Computed values

| Formula | observed | Method | Polycrystalline P-wave velocity [km s⁻¹] | Transverse sound velocity v_t of the polycrystalline aggregate [km s⁻¹] | Debye temperature from elastic constants [K] |
|---|---|---|---|---|---|
| B2 cobalt aluminide | Debye temperature 630 K (calorimetric, adiabatic low-temperature calorimetry) | MACE-MPA-0 (machine-learned potential) | 7.475 | 4.339 | 633.7 |